Computed values

| Formula | Space group | Case | Functional | Result | lab value |
|---|---|---|---|---|---|
| Pb2TiMnO6 | P4/mmm | -2.4% uniaxial strain along [110] | LDA | lattice constant a 3.816 Å; lattice constant c 7.677 Å; density 9.111 g/cm³; mean distance to the nearest neighbour 2.044 Å; shortest distance from O to its first shell of neighbours 1.861 Å; longest distance from O to its first shell of neighbours 1.977 Å | - |
| orthorhombic LaYO3 | Pnma | - | GGA-PBE | lattice constant a 6.105 Å; lattice constant b 8.586 Å; lattice constant c 5.901 Å; density 5.922 g/cm³; mean distance to the nearest neighbour 2.286 Å | a = 6.086, b = 8.511, c = 5.89 Å (powder, diffraction, on the paper's own axes) |
| Ta3V2Rh5B5 | Pmmn | - | GGA-PBE | lattice constant a 3.320 Å; lattice constant b 17.48 Å; lattice constant c 6.169 Å | - |
| Fe7Pd6Pt | P4/mmm | (001)-plane biaxial strain: +1.5% | GGA-PBEsol | lattice constant a 2.712 Å; lattice constant c 25.53 Å; density 10.83 g/cm³; mean distance to the nearest neighbour 2.645 Å; shortest distance from Pt to its first shell of neighbours 2.651 Å; longest distance from Pt to its first shell of neighbours 2.712 Å | - |
| CrVO4-type O4PV | Cmcm | spin-unpolarized | GGA-PBEsol | lattice constant a 5.463 Å; lattice constant b 7.880 Å; lattice constant c 5.540 Å; density 4.064 g/cm³; mean distance to the nearest neighbour 1.607 Å | O4PV (Cmcm): a = 5.232, b = 7.774, c = 6.285 Å (diffraction, on the paper's own axes) |
| MnNi | Amm2 | uniaxial strain ε = +2% along [010] | GGA-PBEsol | lattice constant a 4.001 Å; lattice constant b 2.558 Å; lattice constant c 4.237 Å; density 8.704 g/cm³; mean distance to the nearest neighbour 2.465 Å; shortest distance from Mn to its first shell of neighbours 2.465 Å | - |
| β-BFe | - | - | GGA-PBEsol | lattice constant a 5.357 Å; lattice constant b 2.939 Å; lattice constant c 3.969 Å; density 7.085 g/cm³; mean distance to the nearest neighbour 1.958 Å; shortest distance from B to its first shell of neighbours 1.791 Å | a = 5.501, b = 2.948, c = 4.06 Å (powder X-ray diffraction, on the paper's own axes), density = 6.73 g/cm³ (orthorhombic, theoretical density) |
| Pb2SeTe | R-3m | -1% biaxial strain in the (0001) plane | GGA-PBE | lattice constant a 4.465 Å; lattice constant c 22.32 Å; density 8.026 g/cm³; mean distance to the nearest neighbour 3.146 Å; shortest distance from Se to its first shell of neighbours 3.112 Å; longest distance from Se to its first shell of neighbours 3.112 Å | - |